Simulation summary

C16H16Ag2F6N2O6S4 in P-1 | r2SCAN+rVV10 shifted to the HSE06 gap | direct absorption onset at α = 1 μm⁻¹ 3.94 eV | calculated absorption onset energy minus bandgap 0.02 eV | direct absorption onset at α = 10 μm⁻¹ 5.10 eV | α$_{dir}$(589 nm) 0.00 per μm | ideal PCE at 0.5 μm absorber thickness (direct transitions only) 0.1 %
HfTaW in Imma | r2SCAN | density of states at the Fermi energy including spin-orbit interaction 1.10 per eV per atom | cohesive energy with SOC 7.11 eV atom⁻¹
C$_{2}$H$_{14}$F$_{4}$O$_{5}$SZr in P$\bar{1}$ | r2SCAN+rVV10 | E(VB) − E(VB−1) 0.23 eV
Li₂UI₆ in P3̄1m | r2SCAN+rVV10 | m$_{e}$* (∥ ab) 11 m₀ | electron effective mass m$_{e}$* along the c direction 29 m₀
copper(II) hexafluorotitanate in P$\bar{1}$ | r2SCAN | enthalpy of formation -2.98 eV atom⁻¹
Li$_{2}$Cr$_{3}$(P$_{2}$O$_{7}$)$_{2}$ in P$\bar{1}$ | HSE06 | calculated VBM–CBM gap 4.63 eV
C₆H₇AgN₂O₂S in P2₁/c | r2SCAN+rVV10 | enthalpy of formation -0.19 eV atom⁻¹
Na$_{3}$Np$_{2}$TcN$_{6}$ in C2/m | r2SCAN | volume per atom 13.3 Å³/atom
HfTi$_{2}$Ir$_{3}$ in P4/mmm | r2SCAN | Re(ε) at 633 nm 16 | Im(ε) at 633 nm 26
Mg$_{2}$SnS$_{4}$ in P4$_{1}$22 | r2SCAN | B/G 2.39 | longitudinal acoustic velocity 5.73 km s⁻¹ | shear wave velocity 2.97 km s⁻¹ | average sound speed v$_{avg}$ 3.33 km s⁻¹ | Debye temperature 356 K | κ$_{L}$,min 0.84 W m⁻¹ K⁻¹
Sc$_{12}$Fe$_{6}$Sb in Im$\bar{3}$ | r2SCAN | magnetization M 0.38 μB per atom
Ba$_{2}$Eu$_{3}$Cu$_{2}$Mn$_{2}$O$_{12}$ in I4/mmm | r2SCAN+U | volume per atom 12.6 Å³/atom; vs observed: volume = 12.66 Å³/atom (diffraction)
PbZn(SO$_{4}$)$_{2}$ in R$\bar{3}$ | r2SCAN shifted to the HSE06 gap | refractive index perpendicular to the c axis at 589 nm 1.85 | refractive index along the c axis at 589 nm 1.82
Sc$_{3}$Zn in Immm | r2SCAN | elastic constant C$_{11}$ 115 GPa | elastic constant C$_{12}$ 43.8 GPa | elastic constant C$_{13}$ 46.3 GPa | elastic constant C$_{22}$ 123 GPa | elastic constant C$_{23}$ 14.1 GPa | elastic constant C$_{33}$ 139 GPa
SmCrB$_{4}$ in Pbam | r2SCAN | compression modulus 198 GPa
LaYPd2 in P21/m | r2SCAN | interband contribution to ε$_{2}$ at 0.5 eV 49 | interband contribution to ε$_{2}$ at 0.75 eV 37 | interband contribution to ε$_{2}$ at 1 eV 25 | interband contribution to ε$_{2}$ at 1.25 eV 16 | interband contribution to ε$_{2}$ at 1.5 eV 16 | interband contribution to ε$_{2}$ at 2 eV 16
tantalum digermanide in I4/mmm | r2SCAN (remark: metallic, and in good metals electrons carry most of the heat) | electronic thermal conductivity κ$_{e}$ at 300 K estimated using the Wiedemann-Franz law 71 W m⁻¹ K⁻¹ | B/G 1.21 | longitudinal acoustic velocity 5.52 km s⁻¹ | shear wave velocity 3.46 km s⁻¹ | average sound speed v$_{avg}$ 3.81 km s⁻¹ | Debye temperature 449 K | κ$_{L}$,min 1.1 W m⁻¹ K⁻¹
C$_{5}$H$_{3}$CdN$_{5}$O$_{2}$ in P2$_{1}$/c | HSE06 | calculated VBM–CBM gap 3.49 eV
YMnCoC$_{2}$ in I$\bar{4}$m2 | r2SCAN | ρλ figure of merit along the worst transport axis 20.7 ×10⁻¹⁶ Ω m²
Nb$_{2}$W in Fmmm | r2SCAN | Nb 4d contribution to N(E$_{F}$) in states per eV per Nb atom 0.90 | W 5d contribution to N(E$_{F}$) in states per eV per W atom 0.63
K$_{3}$Zn$_{2}$PtO$_{6}$ in C2/m | r2SCAN | enthalpy of formation -1.32 eV atom⁻¹
FrUZrTe$_{5}$ in Pmma | r2SCAN+rVV10 | enthalpy of formation -1.07 eV atom⁻¹
Ni3FeSe4 in P-43m | r2SCAN | B/G 2.27 | longitudinal acoustic velocity 3.47 km s⁻¹ | shear wave velocity 1.83 km s⁻¹ | average sound speed v$_{avg}$ 2.04 km s⁻¹ | Debye temperature 226 K | κ$_{L}$,min 0.55 W m⁻¹ K⁻¹
Ni$_{2}$MnSbO$_{6}$ in P1 | r2SCAN+U | ⟨q$_{Bader}$⟩(Ni) 1.33 e | ⟨q$_{Bader}$⟩(Mn) 1.87 e | ⟨q$_{Bader}$⟩(Sb) 3.02 e | ⟨q$_{Bader}$⟩(O) -1.26 e
Zr4TiSiSb2 in I4/mcm | r2SCAN | Bader volume averaged over Zr sites 16.8 Å^3 | Bader volume averaged over Ti sites 13.4 Å^3 | Bader volume averaged over Si sites 21.0 Å^3 | Bader volume averaged over Sb sites 30.0 Å^3
BaHgNpBr6 in P312 | r2SCAN+rVV10 shifted to the HSE06 gap | refractive index perpendicular to the c axis at 589 nm 1.86 | refractive index along the c axis at 589 nm 1.83
NiBi$_{2}$ in Pnma | r2SCAN+rVV10 | closest Ni–Ni contact distance 2.63 Å | d$_{NN}$(Ni–Bi) 2.70 Å
Cu$_{2}$MnSnTe$_{2}$Se$_{2}$ in C2 | r2SCAN+rVV10 | B/G 2.82 | longitudinal acoustic velocity 3.83 km s⁻¹ | shear wave velocity 1.88 km s⁻¹ | average sound speed v$_{avg}$ 2.11 km s⁻¹ | Debye temperature 212 K | κ$_{L}$,min 0.48 W m⁻¹ K⁻¹
CuZnAl$_{2}$ in R$\bar{3}$m | r2SCAN | interband contribution to ε$_{2}$ at 0.5 eV 170 | interband contribution to ε$_{2}$ at 0.75 eV 80 | interband contribution to ε$_{2}$ at 1 eV 52 | interband contribution to ε$_{2}$ at 1.25 eV 34 | interband contribution to ε$_{2}$ at 1.5 eV 29 | interband contribution to ε$_{2}$ at 2 eV 24
Fr$_{2}$PoBr$_{6}$ in Fm$\bar{3}$m | r2SCAN+rVV10 | zz component of the Fr electric-field-gradient tensor in its principal axis system 0.00 ×10²¹ V/m² | zz component of the Po electric-field-gradient tensor in its principal axis system 0.00 ×10²¹ V/m² | zz component of the Br electric-field-gradient tensor in its principal axis system 33.0 ×10²¹ V/m² | Br quadrupolar asymmetry parameter η$_{Q}$ 0.00 | modulus of the bromine nuclear quadrupole coupling e²Qq/h 246 MHz | highest pure quadrupole resonance frequency of bromine 123 MHz
Sr2Ir3PdGa4 in P-4m2 | r2SCAN | shear modulus 36.1 GPa | tensile modulus 98.3 GPa | Poisson's ratio 0.36 | calculated density 9.87 g/cc | incompressibility K 116 GPa | Ranganathan–Ostoja-Starzewski anisotropy index 0.32
K₃LuAs₂ in Ibam | r2SCAN+rVV10 | enthalpy of formation -0.87 eV atom⁻¹